DFT results

| compound | symmetry | case | lab value | method | mean atomic volume [Å³/atom] |
|---|---|---|---|---|---|
| LaYCr2O6 (lanthanum yttrium chromium oxide) | R3 | at 5 GPa | - | DFT (PBE) | 11.3 |
| TiAl2 | Cmmm | -1.2% uniaxial strain along [100] | unstrained TiAl2 (Cmmm): volume 16.09 Å³/atom (diffraction) | PET-OMat-S (machine-learned potential) | 15.9 |
| A15 V3Pt | Pm-3n | -1.5% biaxial strain in the (110) plane | unstrained V3Pt (Pm-3n): volume 13.89 Å³/atom (diffraction) | SevenNet-0 (machine-learned potential) | 14.0 |
| ordered Ga0.5Al0.5P | R3m | - | - | DFT (PBEsol) | 20.3 |
| NbWS2Se2 | P3m1 | - | - | GFN1-xTB (tight binding) | 17.6 |
| Ge2Ga2Te5 | P-3m1 | -2.4% (0001) biaxial strain | - | rev-vdW-DF2 | 26.5 |
| Mg2GaAl3O8 (magnesium gallium aluminum oxide) | Cm | +1.5% strain applied along the [010] axis | - | DFT (PBEsol) | 10.1 |
| Ba3CaAs2O | P4/mmm | - | - | DFT (PBEsol) | 34.3 |
| intermetallic Sc4IrCuAl2 | R-3m | -0.5% (0001) biaxial strain | - | DFT (PBE) | 18.1 |
| TaVS5 (tantalum vanadium sulfide) | I4mm | at 1 GPa | - | DFT (PBE) | 31.3 |
| Ta8C5 (tantalum carbide) | R-3m | -1.5% strain applied along the [0001] axis | - | DFT (PBE) | 13.2 |
| In2Ga2AlAs5 (indium gallium aluminum arsenide) | R3m | R3m chemical order, 14% hetero-pairs | - | MACE-MPA-0 (machine-learned potential) | 26.0 |
| InN (indium nitride) | - | - | volume 15.39 Å³/atom (diffraction) | PBEsol+D3(BJ) | 15.2 |
| Ti3Ta2Ru4Cu | P4mm | +0.8% biaxial strain in the (001) plane | - | DFT (PBEsol) | 14.7 |
| Sc2In3AlN6 | Fmmm | Fmmm order with 50% unlike pairs | - | r2SCAN meta-GGA | 11.6 |
| Sr2HfZrO6 (strontium hafnium zirconium oxide) | I4/m | - | - | DFT (PBEsol) | 13.6 |